DFT results

| Compound | Symmetry | Case | Theory | Shear modulus μ [GPa] | Young modulus [GPa] | expt. |
|---|---|---|---|---|---|---|
| OsWB$_2$ | Pmc2$_1$, No. 26 | - | r2SCAN meta-GGA | 115.6 | 313 | - |
| Tl$_2$Hg$_4$PdRh$_3$ | I4/mcm, No. 140 | - | r2SCAN meta-GGA | 34 | 93 | - |
| Ti$_2$NSe | P6$_3$/mmc, No. 194 | - | DFT (PBE) | 106 | 261 | - |
| CsCl-type CoTi | - | spin-paired calculation | r2SCAN meta-GGA | 27 | 79 | CoTi (Pm-3m): shear modulus 54 GPa, Young's modulus 143 GPa |
| delta-AlO$_2$H | Pnnm, No. 58 | - | DFT (PBE) | 153 | 368 | AlO2H (Pmn21): shear modulus 145.2 GPa (single crystal, Brillouin scattering) |
| GaPdHf | P-62c, No. 190 | - | r2SCAN meta-GGA | 72.5 | 189 | - |
| La2FeReN5 | P4/mmm | - | r2SCAN meta-GGA | 107 | 278 | - |
| ZrSi$_2$ | Cmcm, No. 63 | - | r2SCAN meta-GGA | 101 | 240 | Young's modulus 263 GPa (293 K) |
| Pt$_4$Rh$_4$Sb | I4/mmm, No. 139 | - | r2SCAN meta-GGA | 89.5 | 240 | - |
| half-Heusler CoNbSb | - | - | r2SCAN meta-GGA | 58 | 156 | - |
| Fe2CoGa | F-43m | - | r2SCAN meta-GGA | 58 | 156 | - |
| Cu3ICl2 | I-4m2 | - | r2SCAN+rVV10 | 11 | 31 | - |
| Ga$_8$Co$_9$Ge$_2$ | R-3m, No. 166 | - | r2SCAN meta-GGA | 87 | 225 | - |
| GaZnBa | P6$_3$/mmc, No. 194 | spin-paired calculation | r2SCAN meta-GGA | 15 | 39 | - |
| Au$_2$Cu$_3$Pd | P4/nmm, No. 129 | - | r2SCAN meta-GGA | 49 | 133 | - |
| GaOs$_4$Ti$_2$As | P4/mmm, No. 123 | - | r2SCAN meta-GGA | 115 | 302 | - |
| orthorhombic CrVO4 | Cmcm | - | r2SCAN meta-GGA | 63 | 160 | - |
| Al$_2$Pt$_3$Ce | P6/mmm, No. 191 | - | DFT (PBE) | 77.4 | 197 | - |
| Sr3BiI3 | R-3c | - | r2SCAN meta-GGA | 9 | 22 | - |
| Mn$_2$O$_4$H | Pm, No. 6 | - | r2SCAN+U | 95 | 232 | - |
| t-HfO$_2$ | - | spin-paired calculation | r2SCAN meta-GGA | 64 | 173 | HfO2 (P21/c): shear modulus 109.2 GPa (powder, sonic resonance at room temperature); HfO2 (monoclinic, P21/c): Young's modulus 240 GPa (298 K) |
| TaTi$_3$P$_4$ | P3m1, No. 156 | - | r2SCAN meta-GGA | 105 | 258 | - |
| NaAlH4 | I41/a | - | DFT (PBE) | 12.1 | 30 | - |
| MnCr3N4 | P-6m2 | no spin | DFT (PBE) | 205 | 516 | - |